Calculated properties

ScGaAl8N10 [C2/m, No. 12]
functional: PET-OMat-S (machine-learned potential)
average volume per atom: 9 Å^3/atom

Hf2Mn3Ga [R-3m]
functional: HSEsol
density of states within about 0.4 eV of the Fermi energy: 0.587 states/eV per atom

BaH2I2O7 [C2/c, No. 15]
functional: PBEsol
unit-cell edge length a: 13.14 Å
cell parameter along the b axis: 7.951 Å
unit-cell edge length c: 8.931 Å
lattice angle β of the conventional cell: 131.5 deg
experiment: b = 7.981 Å (single crystal, 295 K, single-crystal X-ray diffraction, on the paper's own axes)

PdNiCuIn2(11-20) [P3m1, No. 156], thickness t = 8.6 Å
functional: r2SCAN
theoretical electronic band gap: 0.0 eV